Calculated properties

According to GGA-PBEsol, Pd3V (#221) (uniaxial strain ε = +2.25% along [111]) (remark: not the ground state) has a volume per atom of 14.3 Å^3/atom. Measurements on unstrained Pd3V (I4/mmm) find a volume of 14.34 Å³/atom (diffraction). At the r²SCAN level, Heusler Fe2MnSi (sheared by +2.4% between the [110] and [001] axes) shows a lowest zone-center optical phonon frequency (negative if imaginary) of 255.3 cm-1. According to PET-MAD-S 1.6 (machine-learned potential), Zn4S3Se (I4/mmm) has a lowest zone-center optical phonon frequency (negative if imaginary) of 33.23 cm-1. According to GGA-PBEsol, V2MoN3 (R32) has a density of states within about 0.4 eV of the Fermi energy of 0.396 states/eV per atom, a G_VRH of 261.3 GPa, a VRH Young's modulus of 634.2 GPa, a highest Γ-point phonon frequency of the simulation cell of 649.3 cm-1, a MoN–VN mixing energy (P-6m2 endmembers as reference) of -41.20 meV atom⁻¹ and a Poisson's ratio (Voigt–Reuss–Hill average) of 0.214. According to r2SCAN+SOC, As2CaNi2 (#164) has a density of states within about 0.2 eV of the Fermi energy of 0.584 states/eV per atom. At the HSE level, WO2 (Fm-3m) shows a calculated bandgap of 0.00 eV. At the TM level, Y3Au3Ag3Al2Ga (Imm2) shows a density of states within about 0.4 eV of the Fermi energy of 0.379 states/eV per atom. At the r²SCAN level, Al2Ga3P2Sb3 (#160) ((0001) in-plane biaxial strain of -0.5%) (remark: without LO-TO splitting) shows a highest Γ-point phonon frequency of 387 cm-1. At the HSE level, Nb2Ru (P-3m1) shows an enthalpy of formation of -0.38 eV/atom. According to GGA-PBEsol, SrMoIr (P4/nmm) has a lowest zone-center optical phonon frequency (negative if imaginary) of 82.94 cm-1, an ab-plane electron-phonon resistivity at room temperature of 21.32 uOhm cm, a c-axis electron-phonon resistivity at room temperature of 141.6 uOhm cm, a dimensionless electron–phonon coupling λ_el-ph of 0.411 and an electron MFP at room temperature of 5.616 nm. According to HSEsol, FI3Li2V (#71) has a volume per atom of 25.7 Å^3/atom. According to HSE, PdNiAuIn (Pmmm) (-2% biaxial strain in the (001) plane) (remark: doubtful) has a ⟨v_F⟩ of 6.881 10⁵ m/s. According to GGA-PBEsol, Al2BaCaIn2Te8 (#89) has a longitudinal wave speed c_L in a polycrystal of 2.935 km/s, a polycrystalline transverse sound velocity of 1.677 km/s and an elastic Debye temperature θ_D of 171.4 K. At the PET-OMAD-S (machine-learned potential) level, TaIrSi (F-43m) shows a G_VRH of 57.29 GPa, a VRH Young's modulus of 156.0 GPa, a C11 of 243.7 GPa, a C12 of 160.4 GPa, a C44 of 70.91 GPa and a Poisson's ratio (Voigt–Reuss–Hill average) of 0.362. At the DFT-LDA level, SSeTe2Zn4 (#8) (uniaxial strain ε = -3% along [010]) shows an energy relative to the unstrained structure of 5.657 meV atom⁻¹ and a σ (uniaxial, tension positive) of -2.576 GPa. According to WC, I4K2Se (#139) has a harmonic average of the effective mass of holes over crystal directions of 2.931 m_e.